formula & symmetry & system & method & result & experiment \\
\hline
rhombohedral LiGa$_{3}$Al$_{6}$SnAs$_{10}$ & R3m, #160 & temperature: 300 & HSE & HSE06 lattice thermal conductivity κ$_{lat}$ in the c direction at room temperature from the phonon Boltzmann equation 2.62 W/(m K) & - \\
PtSnO4 & Cmmm & temperature: 300 & HSE & HSE06 lattice thermal conductivity κ$_{lat}$ in the c direction at room temperature from the phonon Boltzmann equation 91.62 W/(m K) & - \\
orthorhombic CsTiNbO$_{5}$ & Pnma, #62 & temperature: 300 & HSE06+D3 & HSE06 lattice thermal conductivity κ$_{lat}$ in the c direction at room temperature from the phonon Boltzmann equation 1.14 W/(m K) & - \\
ZrCuSiAs-type LaZnAsO & P4/nmm & temperature: 300 & HSE & HSE06 lattice thermal conductivity κ$_{lat}$ in the c direction at room temperature from the phonon Boltzmann equation 2.95 W/(m K) & - \\
Na3Au5S4 & Ccc2 & temperature: 300 & HSE & HSE06 lattice thermal conductivity κ$_{lat}$ in the c direction at room temperature from the phonon Boltzmann equation 0.51 W/(m K) & - \\
monoclinic Ca$_{3}$V$_{2}$O$_{8}$ (calcium orthovanadate) & C2/c, #15 & temperature: 300 & HSE & HSE06 lattice thermal conductivity κ$_{lat}$ in the c direction at room temperature from the phonon Boltzmann equation 1.93 W/(m K) & Ca3V2O8 (R3c): thermal conductivity 0.014 W/(cm K) (single crystal) \\
sulvanite Cu$_{3}$VS$_{4}$ & P$\bar{4}$3m, #215 & temperature: 300 & HSE & HSE06 lattice thermal conductivity κ$_{lat}$ in the c direction at room temperature from the phonon Boltzmann equation 7.73 W/(m K) & - \\
monoclinic Ag$_{2}$BeSiO$_{4}$ & Pc, #7 & temperature: 300 & HSE & HSE06 lattice thermal conductivity κ$_{lat}$ in the c direction at room temperature from the phonon Boltzmann equation 2.44 W/(m K) & - \\
monoclinic SrLa$_{3}$LuSi$_{3}$O$_{13}$ & P2$_{1}$, #4 & temperature: 300 & HSE & HSE06 lattice thermal conductivity κ$_{lat}$ in the c direction at room temperature from the phonon Boltzmann equation 1.53 W/(m K) & - \\
zinc-blende gallium nitride & - & temperature: 300 & HSE & HSE06 lattice thermal conductivity κ$_{lat}$ in the c direction at room temperature from the phonon Boltzmann equation 226.37 W/(m K); increase in lattice thermal conductivity on isotopic purification at room temperature (HSE06) 44.1 % & GaN (P63mc): thermal conductivity 200 W/(m K) (along c) \\
Tb4Hf3O12 & P-1 & temperature: 300 & HSE & HSE06 lattice thermal conductivity κ$_{lat}$ in the c direction at room temperature from the phonon Boltzmann equation 2.45 W/(m K) & - \\
CaBi3Ge3As5O24 & P3 & temperature: 300 & HSE & HSE06 lattice thermal conductivity κ$_{lat}$ in the c direction at room temperature from the phonon Boltzmann equation 2.89 W/(m K) & - \\
monoclinic CsRbBi$_{2}$ & P2$_{1}$, #4 & temperature: 300 & HSE & HSE06 lattice thermal conductivity κ$_{lat}$ in the c direction at room temperature from the phonon Boltzmann equation 0.14 W/(m K) & - \\
KCuIn2O4 & P-3m1 & temperature: 300, grain: 50 & HSE & HSE06 lattice thermal conductivity κ$_{lat}$ in the c direction at room temperature from the phonon Boltzmann equation 6.34 W/(m K); HSE06 lattice thermal conductivity for 50 nm grains normalized to the bulk value at room temperature 57 % & - \\
cubic lithium sulfide & - & temperature: 300, grain: 20 & HSE & HSE06 lattice thermal conductivity κ$_{lat}$ in the c direction at room temperature from the phonon Boltzmann equation 13.09 W/(m K) & - \\
hexagonal Be$_{4}$SeO$_{7}$ & P6$_{3}$mc, #186 & temperature: 300 & HSE & HSE06 lattice thermal conductivity κ$_{lat}$ in the c direction at room temperature from the phonon Boltzmann equation 50.77 W/(m K) & - \\
zircon-type ScVO4 & I41/amd & temperature: 300 & HSE & HSE06 lattice thermal conductivity κ$_{lat}$ in the c direction at room temperature from the phonon Boltzmann equation 3.52 W/(m K) & - \\
GeO2 & C2/m & temperature: 300 & HSE & HSE06 lattice thermal conductivity κ$_{lat}$ in the c direction at room temperature from the phonon Boltzmann equation 23.82 W/(m K) & GeO2 (P42/mnm): thermal conductivity 52.9 W/(m K) (film, 1100 nm, along c, 300 K, time-domain thermoreflectance) \\
rhombohedral BaSnF6 & R-3, no. 148 & temperature: 300 & HSE & HSE06 lattice thermal conductivity κ$_{lat}$ in the c direction at room temperature from the phonon Boltzmann equation 1.09 W/(m K) & - \\
cubic YNiSb & F$\bar{4}$3m, #216 & temperature: 300 & HSE & HSE06 lattice thermal conductivity κ$_{lat}$ in the c direction at room temperature from the phonon Boltzmann equation 10.01 W/(m K) & thermal conductivity 2.3 W/(m K) (300 K, lattice part) \\
zircon-type tantalum borate & - & temperature: 300 & HSE & HSE06 lattice thermal conductivity κ$_{lat}$ in the c direction at room temperature from the phonon Boltzmann equation 55.92 W/(m K) & - \\
orthorhombic Y$_{2}$GeO$_{5}$ (yttrium oxyorthogermanate) & Pnma, #62 & temperature: 300 & HSE & HSE06 lattice thermal conductivity κ$_{lat}$ in the c direction at room temperature from the phonon Boltzmann equation 6.32 W/(m K) & - \\
orthorhombic GeAs (germanium arsenide) & Pbam, #55 & temperature: 300 & HSE & HSE06 lattice thermal conductivity κ$_{lat}$ in the c direction at room temperature from the phonon Boltzmann equation 35.52 W/(m K) & - \\
rhombohedral ZnGa$_{4}$P$_{4}$S & R3m, #160 & temperature: 300 & HSE & HSE06 lattice thermal conductivity κ$_{lat}$ in the c direction at room temperature from the phonon Boltzmann equation 31.70 W/(m K) & - \\
Cs3GaO3 & P21/c & temperature: 300 & HSE & HSE06 lattice thermal conductivity κ$_{lat}$ in the c direction at room temperature from the phonon Boltzmann equation 0.49 W/(m K) & - \\
orthorhombic Lu$_{2}$CrTh$_{3}$O$_{12}$ & Cmme, #67 & temperature: 300 & HSE & HSE06 lattice thermal conductivity κ$_{lat}$ in the c direction at room temperature from the phonon Boltzmann equation 2.61 W/(m K) & - \\
Sr2LaAgHf2Zr2O12 & P1 & temperature: 300 & HSE & HSE06 lattice thermal conductivity κ$_{lat}$ in the c direction at room temperature from the phonon Boltzmann equation 2.24 W/(m K) & - \\
tetragonal AlNbO$_{4}$ (aluminum niobate) & I4$_{1}$md, #109 & temperature: 300 & HSE & HSE06 lattice thermal conductivity κ$_{lat}$ in the c direction at room temperature from the phonon Boltzmann equation 6.07 W/(m K) & AlNbO4 (C2/m): thermal conductivity 2 W/(m K) (polycrystal, 90.6% dense, 298 K, laser flash with DSC heat capacity) \\
monoclinic SrMo$_{2}$O$_{7}$ & P2$_{1}$/c, #14 & temperature: 300 & HSE & HSE06 lattice thermal conductivity κ$_{lat}$ in the c direction at room temperature from the phonon Boltzmann equation 0.70 W/(m K) & - \\
NiAs-type MgTe & P63/mmc & temperature: 300 & HSE & HSE06 lattice thermal conductivity κ$_{lat}$ in the c direction at room temperature from the phonon Boltzmann equation 3.28 W/(m K) & - \\
trigonal BaAgCuSiTe$_{4}$ & P3$_{1}$, #144 & temperature: 300 & HSE & HSE06 lattice thermal conductivity κ$_{lat}$ in the c direction at room temperature from the phonon Boltzmann equation 0.52 W/(m K) & - \\
rhombohedral LiGa$_{3}$SnP$_{4}$ & R3m, #160 & temperature: 300 & HSE & HSE06 lattice thermal conductivity κ$_{lat}$ in the c direction at room temperature from the phonon Boltzmann equation 4.01 W/(m K) & - \\